DFT results

Formula & Symmetry & Case & Theory & Remark & Result & measured \\
\hline
ThK2I2Br4 & C2/m & - & rev-vdW-DF2 & doubtful & hole effective mass (harmonic mean over directions) 0.875 m_0 & - \\
CaF2 & Fm-3m & - & evGW@r2SCAN & - & computed bandgap 12.06 eV & band gap = 12.0 eV (298 K) \\
CaTlSbBr2Cl4 & C2 & +3% uniaxial strain along [001] & r2SCAN meta-GGA & - & wavenumber of the lowest-lying optical phonon at the Brillouin zone centre (negative if imaginary) 26.96 cm^-1; average electronic part of the relative permittivity 3.469; direction-averaged n(0) 1.862 & - \\
GaNi3 & Pm-3m & - & PBEsol+SOC & - & total magnetic moment per atom 0.18 Bohr magnetons per atom & GaNi3 (Pm-3m): saturation moment per atom = 0.122 μB (doped with 1 at.% Fe; printed per Fe atom, magnetization) \\
AlRuBi2O6 & R-3 & - & DFT (PBEsol) & - & aggregate compressional wave velocity VP 5.072 km/s; transverse sound velocity vt of the polycrystalline aggregate 2.525 km/s; θD^el 373.9 K & - \\
Cu3SbS2Te2 & Cmm2 & - & r2SCAN meta-GGA & - & wavenumber of the lowest-lying optical phonon at the Brillouin zone centre (negative if imaginary) -36.39 cm^-1 & - \\
TiAg3NaS4 & P-43m & - & DFT (PBEsol) & - & elastic constant C44 9.36 GPa; νH 0.353; aggregate compressional wave velocity VP 3.748 km/s; transverse sound velocity vt of the polycrystalline aggregate 1.786 km/s; θD^el 209.7 K & - \\
Ti2InC & P63/mmc & +2.4% biaxial strain in the (10-10) plane & r2SCAN meta-GGA & - & cell parameter along the c axis 14.48 angstrom; density 5.925 g/cm3; mean nearest-neighbour (NN) spacing 2.356 angstrom; distance from indium to the closest atom in its first coordination shell 3.087 angstrom; longest center-to-vertex distance in the In coordination polyhedron 3.207 angstrom; strain along the (10-10) plane normal -0.919 % & unstrained Ti2InC (P63/mmc): c = 14.06 Å (X-ray diffraction), density = 6.2 g/cm³ (theoretical density from lattice parameters) \\
TiCrNaS4 & Cm & - & HSE06 hybrid DFT & - & largest local spin magnetic moment μ_spin 2.924 μB & - \\
GaCd2Pd & Fmmm & - & HSE06 hybrid DFT & - & computed bandgap 0.00 eV & - \\
Au5Y & P6/mmm & - & DFT (PBEsol) & - & density of electronic states g(E) within roughly 0.2 eV on either side of the Fermi level 0.412 states/eV per atom; G_VRH 37.58 GPa; E_VRH 103.5 GPa; elastic constant C11 213.2 GPa; elastic constant C12 111.9 GPa; elastic constant C13 98.69 GPa & - \\
Li3TaO4 & C2/m & - & DFT-LDA & - & volume 8.9 A^3/atom & Li3TaO4 (C2/c): volume = 9.43 Å³/atom (293 K, diffraction) \\